{"formula": "BaMg(CO3)2", "sg": "R-3m", "xc": "r²SCAN", "ΔE_f [eV per atom]": -2.33, "experiment": "formation enthalpy -2351 kJ/mol (powder, 298.15 K, temperature dependence of the solubility product)"}
{"formula": "Sr5Ag6Te2", "sg": "P-3m1", "xc": "r²SCAN+rVV10", "ΔE_f [eV per atom]": -0.75}